{"formula": "HfMoN2", "sg": "P-3m1", "case": "-1.6% biaxial strain in the (10-10) plane", "xc": "r2SCAN meta-GGA", "volume [Å³/atom]": 11}
{"formula": "trigonal TiO2", "sg": "P3_221", "xc": "DFT (PBEsol)", "volume [Å³/atom]": 20, "experiment": "TiO2 (P42/mnm): volume 10.40 Å³/atom (diffraction)"}